formula & space group & case & method & remark & result & experiment \\
\hline
silver aluminum sulfide AgAl₂S₄ & P-42m, tetragonal & +1.5% isotropic strain within the (001) plane & r²SCAN & - & ε_⊥ (normal to the (001) plane) -1.447 % & - \\
InBiTa2O8 & I-4 & on the lattice of InBiV2O8 & M06-SX & - & calculated E_g^dir 5.070 eV & - \\
Al1 As3 In5 Sb3 & Amm2, orthorhombic & - & GGA-PBEsol & - & electronic density of states near the Fermi level (within about 0.4 eV) 0.354 states/eV per atom & - \\
SnGeO4 & I41/amd & - & rigid-ion Morse (force field) & - & K_0 197 GPa & - \\
Al1 As2 B1 & Cm, monoclinic & - & r²SCAN & - & cell volume per atom 18.2 Å^3/atom & - \\
niobium cobalt gallium phosphide Nb₂Co₂GaP & I-42d, tetragonal & - & TM & - & calculated E_g 0.64 eV & - \\
PuGa & Pm-3m & - & LDA & without LO-TO splitting & top zone-centre optical mode 153 cm⁻¹ & - \\
CrSbBi & C2/m & - & optB88-vdW & - & electronic density of states near the Fermi level (within about 0.2 eV) 0.658 states/eV per atom & - \\
C26H8Br2F14N2O4 & P-1 & - & LDA & - & cell volume per atom 10.5 Å^3/atom & volume 11.57 Å³/atom (100 K, diffraction) \\
Sr₂Pd₃CuBi₄ intermetallic & P-4m2, tetragonal & - & LAK & - & electronic density of states near the Fermi level (within about 0.2 eV) 0.425 states/eV per atom & - \\
Ag2CdSiS4 & I-42m & - & MN15-L & - & electron effective mass 0.24 m0 & - \\
potassium gold cadmium sulfide KAuCdS₂ & P2/c, monoclinic & - & r²SCAN & - & orientationally averaged effective hole mass (harmonic average) 0.949 m0; Hill-averaged shear modulus G_H 10.07 GPa; Young's modulus E in the Hill approximation 26.63 GPa; ν (Hill average) 0.322; longitudinal sound velocity v_l (polycrystalline) 2.710 km s⁻¹ & - \\
strontium copper oxide Sr₂Cu₃O₅ & Cmmm, orthorhombic & uniaxial strain ∥ [100]: +1.6% & HSE06 & - & calculated E_g 0.00 eV & - \\
As1 B2 P1 & R3m, rhombohedral & -2.4% isotropic strain within the (10-10) plane & r2SCAN-L & - & cell volume per atom 12.2 Å^3/atom & - \\
cotunnite HfO2 & Pnma & +1% uniaxial strain along [010] & GGA-PBEsol & - & median optical excitation energy 8.752 eV; strain energy 0.778 meV atom⁻¹; σ (uniaxial, tension positive) 2.858 GPa & - \\
Pd2 S6 Si1 & C2/m, monoclinic & - & rev-vdW-DF2 & - & calculated E_g 0.37 eV & - \\
lead metasilicate & Amm2, orthorhombic & - & r²SCAN & - & orientationally averaged effective hole mass (harmonic average) 0.393 m0 & - \\
Ag1 In1 Se4 Si1 & I-4, tetragonal & - & PET-OMAD-S (machine-learned potential) & - & cell volume per atom 24.9 Å^3/atom & - \\
thiourea & P-42₁m, tetragonal & - & r2SCAN+D3(BJ) & - & cell volume per atom 12.3 Å^3/atom & - \\
bismuth tetroxide & P4₂/mnm, tetragonal & starting from the rutile prototype & rSCAN & doubtful: it includes the strain energy of another functional's geometry & formation energy from the elements -1.09 eV/atom & - \\
Mg₃NbAu₄ intermetallic & P4/mmm, tetragonal & -1% isotropic strain within the (001) plane & HISS+SOC & doubtful: the k-mesh, or the interpolation on it, may be too coarse & electronic density of states near the Fermi level (within about 0.2 eV) 0.336 states/eV per atom & - \\
barium ruthenium oxide BaRuO₄ & I4₁/amd, tetragonal & same cell size and shape as CaRuO₄ & LDA & - & net spin moment 0.00 μ_B/atom & - \\
La1 O6 Sb1 Zr1 & P312, trigonal & - & GGA-PBEsol & - & K_0 135 GPa & - \\
Co₃Ag₄Cu₅ intermetallic & P3m1, trigonal & - & GGA-PBEsol & without LO-TO splitting & top zone-centre optical mode 305 cm⁻¹ & - \\